{"formula": "Ag3Ga3Sn2", "sg": "Pmm2", "case": "at 1 GPa", "xc": "DFT-PBE", "mean atomic volume [Å3/atom]": 20.6}
{"formula": "ordered Hf0.5Ti0.5N", "sg": "P4/mmm", "xc": "SevenNet-0 (machine-learned potential)", "mean atomic volume [Å3/atom]": 10.8}
{"formula": "Sc2Ge2Te5", "sg": "P-3m1", "case": "-1.6% (10-10) biaxial strain", "xc": "rev-vdW-DF2", "mean atomic volume [Å3/atom]": 27.9}
{"formula": "hcp Y", "sg": "P63/mmc", "case": "-0.75% uniaxial strain along [11-20]", "expt.": "unstrained Y (P63/mmc): volume = 33.79 Å³/atom (diffraction)", "xc": "DFT-PBEsol", "mean atomic volume [Å3/atom]": 31.2}
{"formula": "CoNi3Si8", "sg": "I4/mmm", "xc": "DFT (LDA)", "mean atomic volume [Å3/atom]": 12.5}
{"formula": "Ta3W4Ag", "sg": "Pm", "case": "at 5 GPa", "xc": "PET-OMat-S (machine-learned potential)", "mean atomic volume [Å3/atom]": 16.6}
{"formula": "2H-aluminum nitride", "expt.": "volume = 10.43 Å³/atom (diffraction)", "xc": "rSCAN", "mean atomic volume [Å3/atom]": 10.4}
{"formula": "ordered Si0.5Ge0.5", "sg": "P3m1", "case": "-0.75% (0001) biaxial strain", "xc": "PET-OMAD-S (machine-learned potential)", "mean atomic volume [Å3/atom]": 21.0}
{"formula": "Nb3V2N5", "sg": "R-3m", "xc": "PET-OMat-S (machine-learned potential)", "mean atomic volume [Å3/atom]": 10.2}
{"formula": "β-Si3N4", "sg": "P63/m", "case": "+2% biaxial strain in the (10-10) plane", "expt.": "unstrained Si3N4 (P63/m): volume = 10.39 Å³/atom (150 K, diffraction)", "xc": "DFT-PBEsol", "mean atomic volume [Å3/atom]": 10.7}
{"formula": "FePtNi", "sg": "P3m1", "case": "-1% (0001) biaxial strain", "xc": "DFT-PBE", "mean atomic volume [Å3/atom]": 13.0}
{"formula": "Sr2BiTaO6", "sg": "P4/mmm", "xc": "DFT-PBEsol", "mean atomic volume [Å3/atom]": 15.1}
{"formula": "BaMnSb2", "sg": "I4/mmm", "case": "at 4 GPa", "expt.": "BaMnSb2 (I4/mmm) at ambient pressure: volume = 31.22 Å³/atom (diffraction)", "xc": "WC", "mean atomic volume [Å3/atom]": 26.9}
{"formula": "V6Mn7Ga13", "sg": "R-3m", "xc": "DFT-PBE", "mean atomic volume [Å3/atom]": 14.1}
{"formula": "Sr3VMoO7", "sg": "I4mm", "xc": "MACE-MPA-0 (machine-learned potential)", "mean atomic volume [Å3/atom]": 13.7}
{"formula": "Cs2HgSe2", "sg": "Pbam", "expt.": "volume = 39.83 Å³/atom (100 K, diffraction)", "xc": "DFT-PBEsol", "mean atomic volume [Å3/atom]": 39.9}